crystal & space group & system & method & remark & result & measured \\
\hline
Hg2 Pb2 S5 Sn1 & R3m & - & SevenNet-l3i5 (machine-learned potential) & - & wavenumber of the lowest-lying optical phonon at the Brillouin zone centre (negative if imaginary) -81.87 cm⁻¹ & - \\
cubic Heusler Mn3Ga & - & P = 1.5 GPa & DFT (PBEsol) & - & mean density of states in a window of roughly ±0.2 eV centred on EF 1.095 states/eV per atom; mean magnitude of the group velocity on the Fermi surface 1.508 10⁵ m/s; maximum spin magnetic moment on a single atom 2.462 Bohr magnetons & Mn3Ga (I4/mmm) at ambient pressure: ordered moment 2 μB (powder, for Mn, neutron diffraction) \\
Co4 Ni3 Pt1 & C2/m & - & mBEEF & - & mean density of states in a window of roughly ±0.2 eV centred on EF 1.014 states/eV per atom; near-EF spin polarization -70.29 %; maximum spin magnetic moment on a single atom 1.963 Bohr magnetons & - \\
Ni3N2 & R-3c & - & AM05 & - & mean density of states in a window of roughly ±0.2 eV centred on EF 1.107 states/eV per atom & - \\
Hf4InC2As & P-6m2 & - & rSCAN & - & mean density of states in a window of roughly ±0.2 eV centred on EF 0.371 states/eV per atom & - \\
Ba1 Ge3 O4 & P-62c & ε_biax = +1.6% in the (10-10) plane & DFT (PBEsol) & - & atomic volume 16.8 Å³ per atom & - \\
Fe4 Mn4 Pt1 & I4/mmm & - & PBEsol+DMFT & - & theoretical energy band gap 0.00 eV & - \\
Mo1 Nb2 S8 Zr1 & P3m1 & - & r²SCAN+D3(BJ) & - & theoretical energy band gap 0.00 eV & - \\
Ti7C2N5 & C2/m & at 4 GPa & MACE-MPA-0 (machine-learned potential) & - & atomic volume 9.6 Å³ per atom & - \\
Cd2 Ga1 Na1 O4 & I-42m & - & DFT (PBEsol) & - & atomic volume 14.6 Å³ per atom & - \\
In2 N4 Sc1 Y1 & Pmm2 & - & optB88-vdW & doubtful: it includes the strain energy of another functional's geometry & E_f -1.05 eV per atom & - \\
C5 Fe1 O5 & C2/c & P = 1.5 GPa & HSE06+D3 & doubtful & hole effective mass (harmonic mean over directions) 5.511 m_e & - \\
Ca6 Li1 N3 Na2 Se3 & C2/m & - & DFT (PBEsol) & - & E_f -1.16 eV per atom & - \\
Cu2 Ga2 S5 Zn1 & Cm & - & WC & doubtful: it includes the strain energy of another functional's geometry & E_f -0.62 eV per atom & - \\
Ag2 Al4 Pt1 Ru1 & P4mm & - & DFT (PBEsol) & - & atomic volume 14.7 Å³ per atom & - \\
Ag2 Ba1 Mn1 S4 & I222 & - & MACE-MPA-0 (machine-learned potential) & doubtful: it relaxed to a cell whose proportions differ from the given one's by over 8% & atomic volume 23.6 Å³ per atom & - \\
Br3 F1 & Cmc2_1 & - & DFT (r2SCAN) & - & hole effective mass (harmonic mean over directions) 3.346 m_e & - \\
Cu2 Ge1 Te3 & Imm2 & - & hybrid DFT (HSE06) & doubtful: it includes the strain energy of another functional's geometry & E_f -0.19 eV per atom & Cu2 Ge1 Te3 (phase not stated): formation enthalpy -92 kJ/mol, or -0.159 eV/atom (298 K, EMF) \\
Ag1 Al3 Ti1 & P3m1 & P = 5 GPa & WC & - & mean density of states in a window of roughly ±0.2 eV centred on EF 0.615 states/eV per atom & - \\
HgSnS2 & Amm2 & on the lattice of PbSnS2 & rVV10 & - & mean density of states in a window of roughly ±0.2 eV centred on EF 0.403 states/eV per atom; mean magnitude of the group velocity on the Fermi surface 3.750 10⁵ m/s & - \\
Co3 Ni7 & Amm2 & - & PET-OMat-S (machine-learned potential) & - & atomic volume 10.8 Å³ per atom & - \\
K4HgP2 & R-3m & +0.5% biaxial strain in the (11-20) plane & CHGNet 0.3.0 (machine-learned potential) & - & atomic volume 36.0 Å³ per atom & unstrained K4HgP2 (R-3m): volume 35.78 Å³/atom (diffraction) \\
hexagonal Mn5Ge3 & - & biaxially strained by +2.4% in the (0001) plane, cell otherwise fixed & DFT (PBEsol) & - & net magnetization 1.62 μB per atom & unstrained Mn5Ge3 (hexagonal Mn5Si3 (D8_8) type, P63/mcm): saturation moment per atom 1.56 μB (earlier measurement) \\
Ag1 F6 Na1 V1 & F-43m & - & SCAN & doubtful: it includes the strain energy of another functional's geometry & E_f -2.58 eV per atom & - \\